DFT results

Formula & Symmetry & Case & measured & Theory & Remark & Result \\
\hline
tetragonal strontium zirconium hafnium oxide Sr2ZrHfO6 & I4/m & -3% (110) biaxial strain & - & DFT-PBEsol & - & cell length c 8.048 Å; theoretical density 6.891 g/cm^3; mean distance to the closest neighbouring atom 2.133 Å; d_min(O–first shell) 2.008 Å; first-shell O bond distance (max.) 2.119 Å; relative change in the (110) interplanar spacing 1.857 % \\
monoclinic vanadium tantalum titanium carbide V2TaTiC4 & P2/c & +1.5% (100) biaxial strain & - & PET-OMAD-S (machine-learned potential) & - & average volume per atom 9.7 A^3/atom \\
rhombohedral Ga3AlP3As & R3m & +1% (0001) biaxial strain & - & DFT-PBEsol & - & relative change in the (0001) interplanar spacing -0.471 % \\
cubic BaZrO3 & Pm-3m & at 1.5 GPa & BaZrO3 (cubic perovskite, Pm-3m) at ambient pressure: band gap 5.3 eV & HSE03 & - & calculated energy band gap 4.46 eV \\
MnHgTe2 & R3m & - & - & PET-OMat-S (machine-learned potential) & not the ground state & average volume per atom 34.2 A^3/atom \\
monoclinic niobium rhenium silicide NbReSi4 & C2/m & - & - & DFT-r2SCAN & - & calculated energy band gap 0.00 eV \\
cubic TlSrWNbO6 & F-43m & - & - & DFT-r2SCAN & - & theoretical density 8.508 g/cm^3; mean distance to the closest neighbouring atom 2.159 Å; a 8.036 Å; average Tl-site bond length (12 nearest neighbors) 2.841 Å \\
ZrSeTe & - & 2D sheet, +1% equibiaxial in-plane strain & - & DFT-PBE & - & E_vac − EF 4.85 eV \\
NiClI & - & 2D sheet & - & WC & without LO-TO splitting & highest optical phonon frequency at Γ 234 cm-1 \\
hexagonal Mo-Ru compound MoRu3 & P63/mmc & +3% (0001) biaxial strain & - & r²SCAN+D3(BJ) & - & electronic DOS in a window of about ±0.2 eV centered on the Fermi energy 0.947 states/eV per atom; E_strain 44.21 meV atom⁻¹; average in-plane stress (tensile positive) 15.57 GPa \\
monoclinic GeSi2N4 & Cc & -2.25% equibiaxial strain in (001), other strain components zero & - & GFN1-xTB (tight binding) & - & calculated direct band gap 4.276 eV \\
tetragonal LaBi2O4Cl & P4/mmm & under +0.75% shear between [110] and [001] & unstrained LaBi2O4Cl (P21/c): band gap 2.79 eV (powder, optical absorption edge) & PBE0@PBE & - & calculated direct band gap 3.418 eV \\
Zr3HfO8 & Pmmm & - & - & DFT-r2SCAN & - & average volume per atom 10.9 A^3/atom \\
monoclinic V5P4Br4 & Cm & - & - & DFT-PBE & - & formation enthalpy -0.49 eV per atom \\
orthorhombic titanium vanadium oxide TiVO4 & Cmmm & under uniaxial strain of +4.5% in the [001] direction & - & PET-OMat-S (machine-learned potential) & - & average volume per atom 10.6 A^3/atom \\
PdAgCuBi & P3m1 & on the lattice of PdAgCuIn & - & DFT (LDA) & - & calculated energy band gap 0.00 eV \\
NbMoS3Se & P3m1 & - & - & DFT (LDA) & - & electronic DOS in a window of about ±0.2 eV centered on the Fermi energy 0.467 states/eV per atom \\
orthorhombic scandium titanium carbide ScTi3C4 & Cmmm & +3% equibiaxial strain in (010), other strain components zero & - & DFT-PBE & - & electronic DOS in a window of about ±0.2 eV centered on the Fermi energy 0.286 states/eV per atom; E_strain 30.47 meV atom⁻¹; average in-plane stress (tensile positive) 13.84 GPa \\
rhombohedral ordered CdSe0.25Te0.75 & R3m & at p = 4 GPa & - & DFT-PBEsol & - & average volume per atom 30.5 A^3/atom \\
orthorhombic ordered Hf0.5Ti0.5Si & Pmmm & - & - & DFT-PBE & - & average volume per atom 16.1 A^3/atom \\
trigonal Al3As2Sb & P3m1 & -1.5% (11-20) biaxial strain & - & DFT-r2SCAN & - & calculated energy band gap 0.93 eV \\
orthorhombic strontium hafnium oxide SrHfO3 & Imma & under uniaxial strain of +0.5% in the [100] direction & unstrained SrHfO3 (orthorhombic perovskite, Pnma): static permittivity 26.2 (300 K, parallel-plate capacitance) & DFT-PBEsol & - & εs 33.4 \\
orthorhombic ordered Ga2S1.5Te1.5 & Immm & - & - & DFT (LDA) & - & electronic DOS in a window of about ±0.2 eV centered on the Fermi energy 0.395 states/eV per atom \\
monoclinic rubidium gold copper oxide Rb2AuCuO2 & C2/m & - & - & DFT-PBEsol & - & average Rb-site bond length (3 nearest neighbors) 2.846 Å \\